Simulation summary

1. monoclinic Ga2Al2P3As (No. 6), +3.6% uniaxial strain along [100]: PBE+D3(BJ) theoretical E_gap 1.11 eV
2. tetragonal SrHfO3 (No. 140), -2.25% biaxial strain in the (001) plane: HSEsol theoretical E_gap 5.66 eV; vs expt.: unstrained SrHfO3 (cubic perovskite, Pm-3m): band gap = 6.1 eV
3. monoclinic Y6ScAlN8 (No. 12), -3% uniaxial strain along [001]: LDA theoretical E_gap 0.00 eV
4. orthorhombic HfWO5 (No. 31), +2% biaxial strain in the (100) plane, other dimensions held: r2SCAN theoretical E_gap 1.37 eV
5. TlSe (P63/mmc), -0.5% biaxial strain in the (0001) plane: r2SCAN theoretical E_gap 0.00 eV; vs expt.: unstrained TlSe (I4/mcm): band gap = 0.74 eV
6. rhombohedral Hg2SeTe (No. 160): HSEsol theoretical E_gap 0.00 eV
7. orthorhombic Fe5Ni (No. 65), +6.75% shear strain between [100] and [010]: PBE theoretical E_gap 0.00 eV
8. chalcopyrite LiInS2 (I-42d): LDA theoretical E_gap 2.01 eV; vs expt.: LiInS2 (orthorhombic wurtzite-type (beta-NaFeO2 type), Pna21): band gap = 3.57 eV (single crystal, 300 K, optical absorption edge)
9. monoclinic Li4Cl3Br (No. 12): GW (G₀W₀@PBEsol) theoretical E_gap 7.99 eV
10. SnZnSSe, two-dimensional structure, -2% uniaxial strain in its plane, at right angles to a shortest lattice vector: HSE06 theoretical E_gap 0.65 eV
11. tetragonal YTaO4 (No. 115), at 3 GPa: PW91 theoretical E_gap 2.43 eV; vs expt.: YTaO4 (phase not stated): optical gap = 5.1 eV (undoped, absorption and luminescence spectra)
12. PbSe, two-dimensional structure: PBEsol theoretical E_gap 1.15 eV
13. orthorhombic TiW2ZrSi4 (No. 25): MS2 theoretical E_gap 0.00 eV
14. tetragonal CoCuAl (No. 107): RPBE theoretical E_gap 0.00 eV
15. AlCl3 (C2/m), at 4 GPa: HSE06@PBE theoretical E_gap 6.27 eV
16. MgHg2N2 (P-3m1): LDA theoretical E_gap 0.00 eV
17. rhombohedral Mg3Zn4O7 (No. 160), R3m order with 43% unlike pairs: SCAN theoretical E_gap 1.76 eV
18. Ga7P4As3 (R3), +1% biaxial strain in the (0001) plane, other dimensions held: HSE06@PBE theoretical E_gap 1.88 eV
19. B2NAs (P-6m2), on the lattice of B2NP: HSEsol theoretical E_gap 0.00 eV
20. alpha-Li3AlH6, +1% uniaxial strain along [0001]: HSE06@PBE theoretical E_gap 4.58 eV
21. rhombohedral ZnNiO2 (No. 166), on the lattice of CdNiO2: PBEsol (remark: doubtful) theoretical E_gap 0.24 eV
22. Mo2SeS3, two-dimensional structure: PBE theoretical E_gap 1.78 eV
23. rhombohedral ScIn3O6 (No. 146): LDA theoretical E_gap 2.27 eV
24. orthorhombic CdHg3S2Te2 (No. 35): PBE theoretical E_gap 0.00 eV
25. trigonal Mg2Br3I (No. 156), -1.5% uniaxial strain along [11-20]: GW (G₀W₀@PBE) theoretical E_gap 4.65 eV
26. trigonal TiSi2C3 (No. 156), -0.75% biaxial strain in the (0001) plane: LDA theoretical E_gap 1.07 eV
27. monoclinic Cs2AlGaS4 (No. 5), +2.4% biaxial strain in the (001) plane, other dimensions held: HSE06@PBE theoretical E_gap 4.18 eV
28. trigonal GeSi5C5Sn (No. 156), -1% biaxial strain in the (0001) plane: PBE theoretical E_gap 0.00 eV
29. rhombohedral In3B2P3Sb2 (No. 160), at 4 GPa: PBE theoretical E_gap 0.00 eV
30. PbO (P4/nmm): PBEsol theoretical E_gap 1.23 eV; vs expt.: band gap = 1.9 eV (tetragonal, indirect)
31. monoclinic PtNi3 (No. 12), +1% uniaxial strain along [001]: r2SCAN theoretical E_gap 0.00 eV
32. zinc-blende ZnSe (No. 216), +3% biaxial strain in the (001) plane: HSE06@PBE theoretical E_gap 2.12 eV; vs expt.: unstrained ZnSe (F-43m): band gap = 2.7 eV (bulk)